[PBE] GaInN2 (space group No. 12): volume = 11.8 Å³/atom
[PBEsol] Fe6PtNi (space group No. 123), biaxially strained by +2% in the (001) plane: volume = 11.8 Å³/atom
[Stillinger-Weber (force field)] Hg2SSe (space group No. 8), biaxially strained by +1.2% in the (001) plane: volume = 26.9 Å³/atom
[PBEsol] TiSe2O6 (space group P21/c): volume = 14.1 Å³/atom; vs experiment: volume 13.75 Å³/atom (diffraction)
[LDA] perovskite KFeF3: volume = 12.9 Å³/atom; vs experiment: volume 13.98 Å³/atom (diffraction)
[PBE] HfZrRu3N5 (space group Imm2): volume = 10.9 Å³/atom
[rVV10] CoGeH3 (space group Cmcm), at 4 GPa: volume = 8.7 Å³/atom
[PET-OMat-S (machine-learned potential)] TiMo (space group No. 65): volume = 15.9 Å³/atom
[PBE] Ni2SiAs (space group No. 31): volume = 13.3 Å³/atom
[r²SCAN] Sn2Si4C3Ge3 (space group No. 156): volume = 17.6 Å³/atom
[PBEsol] CuSnO3 (space group R32): volume = 11.3 Å³/atom
[LDA] Sc2InGaO6 (space group No. 146): volume = 11.1 Å³/atom
[PBEsol] CoGe (space group F-43m): volume = 17.5 Å³/atom
[PBEsol] Sr2CoVO6 (space group P4/mmm), at 8 GPa: volume = 10.5 Å³/atom
[MACE-MPA-0 (machine-learned potential)] CoCu3 (space group No. 47): volume = 11.7 Å³/atom
[vdW-DF-cx] In2SeS (space group P-6m2): volume = 28.3 Å³/atom
[PBE] BaSrHf2O6 (space group No. 25), +3.6% uniaxial strain parallel to [001]: volume = 14.9 Å³/atom
[PBE] Se (space group No. 12), at 4.5 gigapascals: volume = 21.5 Å³/atom; vs experiment: Se (P21/c) at ambient pressure: volume 29.81 Å³/atom (299 K, diffraction)
[rSCAN] zinc-blende CuCl: volume = 19.2 Å³/atom; vs experiment: volume 19.90 Å³/atom (diffraction)
[PBE] AlInGa2Sb4 (space group No. 6), biaxially strained by -1.6% in the (001) plane (remark: doubtful: the k-mesh, or the interpolation on it, may be too coarse): volume = 30.9 Å³/atom
[PBEsol] InTe (space group No. 225), -3% uniaxial strain parallel to [001]: volume = 28.5 Å³/atom; vs experiment: unstrained InTe (Fm-3m): volume 29.22 Å³/atom (diffraction)
[MACE-MPA-0+D3(BJ) (machine-learned potential)] SnZnO2 (space group No. 6), at 6 gigapascals: volume = 13.5 Å³/atom
[PBEsol] TiAuLi2 (space group P4/mmm): volume = 15.4 Å³/atom
[PBE] AgI (space group No. 216): volume = 36.3 Å³/atom; vs experiment: volume 34.31 Å³/atom (diffraction)